scheelite-type LuPO₄ by r²SCAN → calculated bandgap 6.56 eV; vs lab value: LuPO4 (I41/amd): optical gap = 8.6 eV (host exciton creation energy)